With r²SCAN+rVV10, we obtain for Sn2InNa [P2_12_12_1] a heat of formation of -0.21 eV/atom.
Calculations on V2FeAg3O8 [C2/c] with HSE06 yield a heat of formation of -1.58 eV/atom.
With r²SCAN+rVV10, we obtain for Y2CaTe4 [P2/m] a heat of formation of -1.74 eV/atom.
Calculations on CeSiO4 [I41/amd] with r²SCAN0 yield a heat of formation of -3.36 eV/atom. As measured, it has a formation enthalpy of -1972 kJ/mol (powder, 298 K, oxide melt solution calorimetry).